Calculated properties

Compound	Space group	Case	Method	Remark	Result	expt.
L10 AgAu	P4/mmm	+1% uniaxial strain along [100]	PBEsol	-	volume 16.9 Å³/atom	-
SnSi2Ge3	P3m1	+0.5% biaxial strain in the (0001) plane	r²SCAN	-	strain energy 0.544 meV per atom; mean in-plane stress σ∥ (positive = tensile) 0.833 GPa	-
Li2BiVO6	P4/m, tetragonal	at 6 GPa	PBE	doubtful	electronic DOS in a window of about ±0.2 eV centered on the Fermi energy 0.116 states/eV per atom	-
LiEuGa	P63mc	-	PBE+U	-	total magnetic moment per atom 1.25 μB per atom	-
Sr2RuSnO6	I4/m	-	MACE-MPA-0 (machine-learned potential)	-	min. optical phonon freq. at Γ (imag. as negative) -70.82 cm-1	-
CuCoNi	I4mm	-	PET-OMat-S (machine-learned potential)	-	compression modulus 175 GPa	-
VOS	Pmn21, orthorhombic	-	MACE-MPA-0 (machine-learned potential)	doubtful: it relaxed to a cell whose proportions differ from the given one's by over 8%	min. optical phonon freq. at Γ (imag. as negative) 88.49 cm-1	-
BaCaTi2O6	Amm2	+2% biaxial strain in the (001) plane	PBEsol	-	directional harmonic mean hole mass ⟨1/mh*⟩⁻¹ 1.323 m_0	-
Ti2Mo2VN5	I4mm	-	PET-OMat-S (machine-learned potential)	-	volume 9.7 Å³/atom	-
Pt10In2CSe	Pmmm	-	SevenNet-l3i5 (machine-learned potential)	-	formation energy from the elements 0.01 eV/atom	-
SnSiC2	P-4m2	-	PBEsol	-	calculated band gap Eg 1.05 eV	-
Ba2SrTi3O9	Cmmm, orthorhombic	-1.5% biaxial strain in the (001) plane	SevenNet-l3i5 (machine-learned potential)	-	volume 12.6 Å³/atom	-
BaNbSb2	I4/mmm, tetragonal	on the lattice of BaWSb2	PBEsol	-	calculated band gap Eg 0.00 eV	-
MgIr2Si	Fm-3m	-	MS2	doubtful: the average over energy may be far from the value at the Fermi level itself, and can even change the other way	electronic DOS in a window of about ±0.2 eV centered on the Fermi energy 0.358 states/eV per atom; average band velocity magnitude at EF 3.331 10⁵ m/s	-
Mg3ZnSe4	C2/m, monoclinic	-	MACE-MPA-0 (machine-learned potential)	-	formation energy from the elements -1.03 eV/atom	-
ZrNb2N3	P-3m1	-	WC	-	calculated band gap Eg 0.00 eV	-
Hg2Cd2S3Se	P3m1	-	PBEsol	-	D_calc 6.394 g cm⁻³; mean nearest-neighbour distance 2.552 Å; a 4.189 Å; c 13.69 Å; mean distance d_avg of the 4 nearest atoms from the Cd site 2.554 Å	-
Mg2TiSiO6	Cm, monoclinic	-	PBE	-	average first-shell bond length around the Ti site 1.747 Å	-
CuSbS2	R3m, rhombohedral	-	PBE	-	volume 22.5 Å³/atom	CuSbS2 (Pnma): volume = 20.70 Å³/atom (diffraction)
Ag2PbO2	C2/c	-1% uniaxial strain along [100]	PBE	-	strain energy 0.258 meV per atom; σ_uniaxial (tensile > 0) -0.374 GPa	-
Na2Li2OSe	R3m, rhombohedral	at 6 GPa	PBEsol	-	calculated band gap Eg 1.90 eV	-
La4Y2O9	R3, rhombohedral	-0.5% biaxial strain in the (0001) plane	PBEsol	-	electron effective mass m* 1.13 m_0	-
GaSbO4	P3121, trigonal	-	LDA	-	electron effective mass m* 0.32 m_0	-
Ta2GeSn	P3m1, trigonal	-	PBEsol	-	formation energy from the elements 0.46 eV/atom	-